VNi [P2₁/m] was studied in MEAM (force field), where its bulk modulus equals 195 GPa.
Within MACE-MPA-0+D3(BJ) (machine-learned potential), HfZr₂S₆ [C2/m] is found to have a bulk modulus of 48 GPa.
ordered Sn₀.₂₅Ge₀.₁₂₅Si₀.₆₂₅ [P3m1] was studied in DFT (PBEsol), where its bulk modulus equals 71 GPa.
HfTi₂Ga [Pmmm] was studied in PET-MAD-S 1.6 (machine-learned potential), where its bulk modulus equals 103 GPa.
Within PET-MAD-S 1.6 (machine-learned potential), NbRh2Al [P4/mmm] is found to have a bulk modulus of 196 GPa.
IrPt₄ [I4/m] was studied in PET-OMat-S (machine-learned potential), where its bulk modulus equals 251 GPa.
K₂AgLiTeSe [I2₁2₁2₁] was studied in hybrid DFT (HSE06), where its bulk modulus equals 24 GPa.
SrCO₃ [R3m] was studied in MACE-MPA-0 (machine-learned potential), where its bulk modulus equals 52 GPa. Experiment gives SrCO3 (Pnma) a bulk modulus of 62 GPa (powder, high-pressure X-ray diffraction).